First-principles data

* AlB2-type VB₂ (P6/mmm): PBEsol average volume per atom 8 Å3/atom; vs experimental value: volume = 7.93 Å³/atom (295 K, diffraction)
* ordered Hf₀.₅Ti₀.₅S₂ (P2/m): SevenNet-l3i5+D3(BJ) (machine-learned potential) average volume per atom 20 Å3/atom
* ZrTaCN (P3m1): PBEsol average volume per atom 12 Å3/atom
* ordered InBr₀.₂₅Cl₀.₇₅ (Cm): PBE average volume per atom 32 Å3/atom